Compound	Symmetry	System	Method	Remark	Result	experimental value
TlBPAs	R3m	-	LDA	-	formation enthalpy 0.35 eV/atom	-
TaNbC2	R-3m	+1.5% biaxial strain in the (0001) plane	LDA	-	lattice strain Δd/d$_{0}$ of the (0001) planes -1.112 %	-
L12 Pt3Sn	Pm-3m	-	PBEsol	-	a-axis length 4.006 angstrom; density 18.18 g/cc; average nearest-neighbour interatomic distance 2.833 angstrom; d$_{min}$(Sn–first shell) 2.833 angstrom; longest center-to-vertex distance in the Sn coordination polyhedron 2.833 angstrom	a = 3.993 Å (ordered Cu3Au type)
Rb$_{2}$KVF$_{6}$	Fm$\bar{3}$m	-3.6% [111] uniaxial strain	PBEsol	-	a-axis length 8.827 angstrom; density 3.627 g/cc; average nearest-neighbour interatomic distance 2.202 angstrom; d$_{min}$(Rb–first shell) 3.003 angstrom; longest center-to-vertex distance in the Rb coordination polyhedron 3.186 angstrom; mean transverse normal strain 1.459 %	unstrained Rb2KVF6 (elpasolite, Fm-3m): a = 8.855 Å (powder diffraction), density = 3.59 g/cm³ (powder)
MoIr	R$\bar{3}$m	biaxial ε$_{∥}$ = +3%, (0001) plane	PBEsol	-	electronic DOS in a window of about ±0.2 eV centered on the Fermi energy 0.830 states/eV per atom; mean Fermi speed 6.128 10⁵ m/s; strain energy per atom 50.83 meV per atom; average in-plane normal stress (+ tensile, − compressive) 17.95 GPa	-
titanium dioxide-II	Pbcn	+1% [001] uniaxial strain	LDA	-	harmonic mean of the directional hole effective masses 1.380 mₑ; strain energy per atom 0.788 meV per atom; stress along the uniaxial loading direction (positive for tension) 2.781 GPa	unstrained TiO2 (anatase, I41/amd): hole mass = 0.8 m_e
Ni$_{3}$Cu$_{3}$Sn$_{2}$	R3m	external pressure of 3 GPa	LDA	-	electronic DOS in a window of about ±0.2 eV centered on the Fermi energy 0.441 states/eV per atom	-
InGa$_{3}$Al$_{2}$As$_{6}$	Cm	-	PBEsol	-	theoretical bandgap 0.50 eV	-
Ge$_{2}$Au$_{2}$Te$_{5}$	P3m1	P3m1 ordered phase, 43% dissimilar pairs	PBEsol	-	electronic DOS in a window of about ±0.4 eV centered on the Fermi energy 0.462 states/eV per atom; energy difference ΔE with respect to the P$\bar{3}$m1 arrangement having 29% dissimilar-atom pairs 6.298 meV per atom	-
Mg$_{2}$SnSiN$_{4}$	I$\bar{4}$	biaxial ε$_{∥}$ = +1.5%, (001) plane	PBE+D3	-	theoretical direct band gap 2.618 eV	-
silver (Ag)	Im$\bar{3}$m	-	PBE	-	volume 18.0 Å³ per atom	Ag (Fm-3m): volume = 17.06 Å³/atom (diffraction)
Ti$_{2}$TaNbB$_{8}$	Pmmm	-	PBEsol	-	formation enthalpy -0.96 eV/atom	-
PbMgSeTe	R3m	constrained to the PbCdSeTe lattice	PET-MAD-S 1.6 (machine-learned potential)	without LO-TO splitting	maximum zone-center phonon frequency (no LO-TO splitting) 194 cm-1	-
klockmannite copper(II) selenide	-	-	PBE+D3(BJ)	-	electronic DOS in a window of about ±0.4 eV centered on the Fermi energy 0.340 states/eV per atom	-
MgSnAs$_{2}$	R3m	+3% [0001] uniaxial strain	PBE	-	mean transverse normal strain -0.550 %	-
SnPtS$_{2}$Se$_{2}$	Imm2	-	PBE	-	a-axis length 7.409 angstrom; lattice parameter b 7.622 angstrom; c 10.50 angstrom; density 6.001 g/cc; average nearest-neighbour interatomic distance 2.491 angstrom	-
SrBaHfTiO6	P4/mmm	-	rSCAN	-	m$_{e}$* 0.71 mₑ	-
15R-silicon carbide	-	(0001) in-plane biaxial strain of +2.4%, no out-of-plane cell relaxation	GFN1-xTB (tight binding)	-	harmonic mean of the directional hole effective masses 0.765 mₑ; strain energy per atom 20.14 meV per atom; average in-plane normal stress (+ tensile, − compressive) 11.31 GPa	unstrained SiC (phase not stated): hole mass = 1 m_e
HfSeTe	C2/m	-1% [010] uniaxial strain	PBE+D3(BJ)	-	a-axis length 14.29 angstrom; lattice parameter b 3.768 angstrom; c 6.600 angstrom; density 8.010 g/cc; average nearest-neighbour interatomic distance 2.729 angstrom; d$_{min}$(Te–first shell) 2.882 angstrom	-
YAlO3	Cm	-	PBEsol	-	theoretical direct band gap 3.648 eV	-
Ba$_{3}$ZrPbSnO$_{9}$	Amm2	-	PBEsol	-	harmonic mean of the directional hole effective masses 1.148 mₑ	-
In3Ga5Te3Se5	P3m1	+1.6% biaxial strain in the (11-20) plane	PBE+D3(BJ)	-	volume 28.9 Å³ per atom	-
Ge$_{4}$SSe$_{2}$Te	Pm	biaxial ε$_{∥}$ = +2%, (001) plane	r2SCAN	-	theoretical direct band gap 0.909 eV	-
WTiO$_{4}$	Cmmm	-	PBEsol	-	electronic DOS in a window of about ±0.2 eV centered on the Fermi energy 0.586 states/eV per atom	-
MgIn$_{2}$SiO$_{6}$	P$\bar{6}$m2	constrained to the CdIn$_{2}$SiO$_{6}$ lattice	PBEsol	doubtful	electronic DOS in a window of about ±0.2 eV centered on the Fermi energy 0.029 states/eV per atom	-
Ge$_{2}$SSe$_{3}$	C2	biaxial ε$_{∥}$ = -1%, (100) plane	revPBE	-	strain energy per atom 0.560 meV per atom; average in-plane normal stress (+ tensile, − compressive) -0.153 GPa	-
NbW$_{2}$Mo	Pmmm	biaxial ε$_{∥}$ = -0.5%, (001) plane	PBE	doubtful	strain energy per atom 1.042 meV per atom	-
Pb$_{4}$Mn$_{4}$PAs$_{3}$	Pmm2	-	PBE	-	magnetic moment per atom 0.00 μB/atom	-
HfZrO4	Pc	-	HSE06@PBE	-	theoretical direct band gap 6.268 eV	-
GaSe	I4/mcm	+2.4% uniaxial strain along [110], other dimensions held	r2SCAN	-	strain energy per atom 1.745 meV per atom; stress along the uniaxial loading direction (positive for tension) 1.150 GPa	-
Mn$_{3}$Ni	Pm$\bar{3}$m	-	PW91	doubtful	electronic DOS in a window of about ±0.2 eV centered on the Fermi energy 1.331 states/eV per atom; mean Fermi speed 2.759 10⁵ m/s	-
ZrGeCSi	P3m1	-	vdW-DF-cx	-	theoretical bandgap 0.00 eV	-